[DFT (PBEsol)] SrZn2AlSi (C2): calculated band-gap energy = 0.00 eV
[LAK] SrAu4Sb (F-43m), neutral Sr-on-Sb antisite, 24-atom cell, from the pure elements (remark: doubtful: it includes the strain energy of another functional's geometry): formation energy E_f = -1.85 eV
[DFT (PBEsol)] EuPt2 (Fd-3m), iridium dopant on a platinum site, on 1 of 16 sublattice sites: length of lattice vector a = 7.659 Å, mean dopant-site bond length (CN = 6) = 2.678 Å, relative change in volume per atom = -0.282 %
[HSE06 hybrid DFT] MnCu2Zn6 (C2/m) (remark: not the ground state): calculated band-gap energy = 0.00 eV
[DFT (PBEsol)] ScFeGe (I4/mmm): D(E) averaged from about 0.4 eV below to about 0.4 eV above EF = 0.609 states/eV per atom, spin polarization near the Fermi level = -16.61 %, highest spin moment of any atom = 0.366 μ_B; vs expt.: ScFeGe (P-62m): ordered moment = 0.53 μB (for Fe, at 4 K, by neutron diffraction, on a single crystal)
[SG4] MgRuIn2 (110) surface (Cmcm), 9.7 Å thick: D(E) averaged from about 0.2 eV below to about 0.2 eV above EF = 0.675 states/eV per atom
[r2SCAN+rVV10] CoSb2O3Br2, sheet: ionization energy = 5.74 eV
[PBEsol+DMFT] HfFePd6 (P4/mmm): largest lasting magnetic moment of any d shell in the paramagnetic regime = 2.981 μ_B, max. d-shell μ_inst = 3.084 μ_B
[SCAN+rVV10] Lu2NbVO8 (I-4m2): E_form = -3.36 eV per atom
[HSE06+D3] Sc2CF2 (P-3m1), isolated sheet, thickness 1 layer: E_vac − E_CBM = 3.46 eV
[HSE06 hybrid DFT] La3PSe2 (001) surface (Immm), 19.2 Å thick (remark: doubtful: it includes the strain energy of another functional's geometry): surface energy σ = 0.72 J/m²
[MACE-MPA-0 (machine-learned potential)] MgLaCu2Ga2 (P-3m1): elastic stiffness c44 = 30.06 GPa, Poisson's ratio (Hill) = 0.272, aggregate compressional wave velocity VP = 4.206 km s⁻¹, isotropic aggregate VS = 2.355 km s⁻¹, elastic Debye temperature θD = 290.6 K
[HSE06 hybrid DFT] Pd3Te2, (010)-oriented film, ≈11 Å thick, Te → S substitution at the outermost Te sites: calculated band-gap energy = 0.00 eV
[r2SCAN+D3(BJ)-ATM] MgCu2In (P6_3/mmc): E_form = -0.10 eV per atom
[DFT (PBEsol)] La2Pt6Pd2P (Cm), neutral vacancy on the platinum sublattice (8-fold site), relative to the pure elements, supercell of 33 atoms: formation energy E_f = 2.15 eV
[DFT (PBEsol)] CsSiTe3 (Cc), neutral vacancy on the silicon sublattice (site 1 of 2), relative to the pure elements, supercell of 40 atoms: formation energy E_f = 1.22 eV
[r2SCAN+rVV10] sulphotsumoite (Bi3Te2S), tungsten dopant on a bismuth site (next to 3 S), 4.17% W-doped: length of lattice vector a = 4.311 Å, unit cell dimension c = 23.58 Å, mean dopant-site bond length (CN = 3) = 2.334 Å, relative change in volume per atom = -1.729 %
[PBEsol+DMFT] Sc2MnNi2 (C2/m): largest lasting magnetic moment of any d shell in the paramagnetic regime = 3.294 μ_B, max. d-shell μ_inst = 3.485 μ_B
[DFT (PBEsol)] BaIrAs2 (Cmcm), (001) surface, 6.8 Å film: vacuum work function = 3.39 eV
[HSE06 hybrid DFT] Sr2Au3Zn4Sn (P-4m2), neutral vacancy on the zinc sublattice (site 2 of 3), 30-atom simulation cell: D(E) averaged from about 0.4 eV below to about 0.4 eV above EF = 0.357 states/eV per atom
[HISS] Hf3C2 (11-20) surface (R-3m), 6.5 Å thick: calculated band-gap energy = 0.00 eV
[HSE06 hybrid DFT] Ag2In2SO3 (Pm), neutral vacancy on the silver sublattice (next to 2 O), 32-atom simulation cell: calculated largest energy gap near the Fermi level = 0.203 eV, calculated ε(lowest unoccupied) − ε(highest occupied) = 0.000 eV
[MACE-MPA-0 (machine-learned potential)] HfTiNiSi3 (010) surface (Amm2), 3.7 Å thick: surface energy σ = 1.68 J/m²
[DFT (PBEsol)] Co17Sb (P-6m2), distant dopant pair: D(E) averaged from about 0.4 eV below to about 0.4 eV above EF = 1.038 states/eV per atom, spin polarization near the Fermi level = -48.37 %, highest spin moment of any atom = 1.674 μ_B, defect pairing energy (negative when pairing is favourable) = 0.207 eV
[DFT (PBEsol)] PtPd3Ga4 (R3), indium dopant on a gallium site (next to 6 Ga, 6 Pd and 1 Pt), on 1 of 16 sublattice sites: D(E) averaged from about 0.4 eV below to about 0.4 eV above EF = 0.264 states/eV per atom
[HSE06 hybrid DFT] Zn2PN3 (Cmc2_1), antimony dopant on a nitrogen site (next to 1 P), on 1 of 18 sublattice sites: length of lattice vector a = 9.657 Å, length of lattice vector b = 5.622 Å, unit cell dimension c = 4.952 Å, ⟨dNN⟩ at the dopant site = 2.306 Å, relative change in volume per atom = 6.863 %
[DFT (PBEsol)] Mg2GeSiO6 (Cc): effective mass of electrons = 0.41 m0
[HSE06 hybrid DFT] CdCN2 (R-3m), platinum dopant on a cadmium site, on 1 of 16 sublattice sites: ΔE_sub = 2.93 eV
[DFT (PBEsol)] Co2Ni2Cu3 (R-3m): D(E) averaged from about 0.4 eV below to about 0.4 eV above EF = 0.914 states/eV per atom, spin polarization near the Fermi level = -59.14 %, highest spin moment of any atom = 1.617 μ_B
[r2SCAN-L] BaSiF6 (110) surface (Fm-3m), 6.0 Å thick: E_vac − E_CBM = 1.83 eV
[DFT (PBEsol)] Ba2Sr6Ca (C2/m): E_form = 0.01 eV per atom
[r2SCAN meta-GGA] Co2Cu2Al (R-3m): D(E) averaged from about 0.2 eV below to about 0.2 eV above EF = 0.674 states/eV per atom, polycrystalline shear modulus in the Voigt-Reuss-Hill approximation = 84.65 GPa, Young's modulus (Voigt–Reuss–Hill average) = 220.6 GPa, elastic stiffness c11 = 333.1 GPa, elastic stiffness c12 = 114.7 GPa, elastic stiffness c13 = 103.0 GPa